According to HSE06, Al1 Nb1 O6 Sr2 (I4/m) (under uniaxial strain of +2.4% in the [110] direction, other dimensions fixed) has a theoretical band-gap energy of 4.5 eV. At the MACE-MPA-0 (machine-learned potential) level, O1 S1 Zn2 (I-42d) shows a Hill shear modulus of 33.21 GPa, a Hill-averaged Young's modulus of 88.24 GPa, an elastic tensor component C11 of 111.6 GPa, an elastic tensor component C12 of 71.84 GPa, an elastic tensor component C13 of 74.14 GPa and an elastic tensor component C33 of 109.3 GPa. At the GW (G₀W₀@r²SCAN) level, Al1 In1 N3 Sc1 (P3m1) ((0001)-plane biaxial strain: +1%) shows a theoretical band-gap energy of 3.0 eV. At the HSE06 level, Ge2 Mo5 Zr1 (P-4m2) shows a minimum optical phonon frequency ω_min at the Γ point (imaginary modes negative) of 136.5 cm^-1. At the r²SCAN level, Be2 S1 Se1 (P-4m2) shows a minimum optical phonon frequency ω_min at the Γ point (imaginary modes negative) of 192.6 cm^-1. When unstrained As1 Ga1 (sphalerite, F-43m) is measured, the band gap is 1.42 eV (298 K). According to HSE06, As1 Ga1 (P4_2/mnm) (ε_biax = +3.6% in the (001) plane, all other strains zero) has a theoretical band-gap energy of 0.7 eV. According to PBEsol, MnIr3 (P4/mmm) (remark: not the ground state) has an a of 3.771 Å, a c-axis length of 3.776 Å, a ρ_calc of 19.53 g/cc, a mean distance to the closest neighbouring atom of 2.666 Å, a shortest Mn–X distance (X in the first shell) of 2.666 Å and a maximum first-shell bond length around manganese of 2.668 Å. At the PBEsol level, Ba1 Ca1 O2 (P6_3/mmc) shows a formation energy per atom of -2.8 eV per atom. At the HSE06 level, Au1 Cu1 Si2 Sr1 (I-4m2) (-1.6% [001] uniaxial strain) shows a minimum optical phonon frequency ω_min at the Γ point (imaginary modes negative) of 70.12 cm^-1. According to PET-OMAD-S (machine-learned potential), N1 Sc1 Zr3 (Pm-3m) has a B_0 of 123 GPa. At the PBEsol level, Al2 As1 Ga2 N3 (Cmm2) shows a formation energy per atom of -0.5 eV per atom. According to r²SCAN+D3(BJ), BiSbOS2 (P4/nmm) (+3% biaxial strain in the (001) plane, other dimensions held) has a minimum optical phonon frequency ω_min at the Γ point (imaginary modes negative) of -193.4 cm^-1. According to HSE06, Cu1 In1 Pd2 (I4/mmm) has a DOS within ~0.2 eV of E_F of 0.205 states/eV per atom and a mean Fermi velocity ⟨v_F⟩ of 12.44 10⁵ m/s. At the r²SCAN+D3(BJ) level, InSbSeTe2 (C2/m) (+2% uniaxial strain along [010]) shows a minimum optical phonon frequency ω_min at the Γ point (imaginary modes negative) of 38.91 cm^-1. According to PBEsol, Ba2 Mn1 O6 Sn1 (Fm-3m) (remark: not the ground state; without LO-TO splitting) has a highest-frequency Γ mode without LO–TO splitting of 724 cm^-1. According to r²SCAN, As2 Ga3 P1 (I4/mmm) (constrained to the In3PAs2 lattice) has a mean distance to the closest neighbouring atom of 2.532 Å and a mean distance between the gallium site and the 6 closest atoms of 2.815 Å. According to PBEsol, H1 I2 K1 (I4/mcm) has an ε(0) of 9. According to MACE-MPA-0 (machine-learned potential), Al1 K1 Se1 Te1 (I2_12_12_1) (+2.4% [010] uniaxial strain) has an elastic strain energy of 2.030 meV/atom and an applied uniaxial stress (σ > 0 for tension) of 0.823 GPa. According to r²SCAN, Sn4Ge7Si (P3m1) (-3% biaxial strain in the (0001) plane, other dimensions held) (remark: doubtful) has a DOS within ~0.4 eV of E_F of 0.155 states/eV per atom and an elastic strain energy of 22.24 meV/atom. According to PET-OMat-S (machine-learned potential), ScPdCoIn (F-43m) has a Hill shear modulus of 41.27 GPa, a Hill-averaged Young's modulus of 110.8 GPa, an elastic tensor component C11 of 143.0 GPa, an elastic tensor component C12 of 104.6 GPa, an elastic tensor component C44 of 68.49 GPa and a Poisson's ratio (Voigt–Reuss–Hill average) of 0.343. At the PBEsol+SOC level, Ga1 Ge1 Pt2 Sr2 (P4mm) shows a theoretical band-gap energy of 0.0 eV. At the PET-MAD-S 1.6+D3(BJ) (machine-learned potential) level, 2H-CrS2 (P6_3/mmc) (applied [11-20]–[0001] shear of +3.6%) shows a minimum optical phonon frequency ω_min at the Γ point (imaginary modes negative) of 22.51 cm^-1. According to PBEsol, Ti2CN4 (P-3m1) has a direction-averaged hole mass m_h (harmonic mean) of 1.004 mₑ, a Hill shear modulus of 27.59 GPa, a Hill-averaged Young's modulus of 78.85 GPa, an elastic tensor component C11 of 218.8 GPa and an elastic tensor component C12 of 164.9 GPa. According to r²SCAN, AcAgOSe (P4/nmm) has a volume of 21 Å³/atom. According to r²SCAN, As1 Mg1 Zr3 (Pm-3m) has a DOS within ~0.2 eV of E_F of 0.705 states/eV per atom. According to PBEsol, BaSrSTe (R3m) (remark: without LO-TO splitting) has a highest-frequency Γ mode without LO–TO splitting of 179 cm^-1. In experiments on BaSi2 (orthorhombic, Pnma), the highest zone-centre phonon is 486 cm⁻¹ (film, Raman microscopy). At the r²SCAN level, EuGe2-type BaSi2 (+2.4% [0001] uniaxial strain) (remark: without LO-TO splitting) shows a highest-frequency Γ mode without LO–TO splitting of 403 cm^-1. At the PBEsol level, C1 N2 Nb1 Ta5 (P3m1) shows a formation energy per atom of -0.9 eV per atom. At the LDA level, As1 Ga2 In2 N3 (Pmm2) (constrained to the In2Al2N3As lattice) shows a DOS within ~0.2 eV of E_F of 0.109 states/eV per atom. At the MACE-MPA-0+D3(BJ) (machine-learned potential) level, Cd1 Mg1 O3 Zn1 (P1) shows a B_0 of 110 GPa. According to r²SCAN, Cd1 Mg1 S2 (P3m1) (-1% [1-100] uniaxial strain) has a theoretical band-gap energy of 2.5 eV. According to PBEsol, As1 Mn2 (P4/nmm) has a net magnetization of 1.6 Bohr magnetons per atom.